Within r²SCAN, tetragonal CoNi2Ga3 (space group P4/mmm, #123) (at 6 GPa) is found to have a lattice constant a of 2.787 Å, a lattice constant c of 8.831 Å, a density of 9.330 g/cm³, a mean distance to the nearest neighbour of 2.455 Å, a shortest distance from Co to its first shell of neighbours of 2.449 Å and a longest distance from Co to its first shell of neighbours of 2.449 Å.
monoclinic Ta2Se3 (space group P2_1/m, #11) ((010)-plane biaxial strain: -2%) was studied in r²SCAN, where its lattice constant a equals 6.481 Å, its lattice constant b equals 3.477 Å, its lattice constant c equals 9.084 Å, its density equals 10.03 g/cm³, its mean distance to the nearest neighbour equals 2.562 Å and its shortest distance from Se to its first shell of neighbours equals 2.501 Å. As measured, Ta2Se3 (P21/m) has a = 6.495, b = 3.408, c = 9.206 Å (cell quoted from ICSD 42982, on the paper's own axes). As measured, unstrained Ta2Se3 (Mo2S3 type, P21/m) has a density of 10.04 g/cm³ (X-ray density, X-ray diffraction).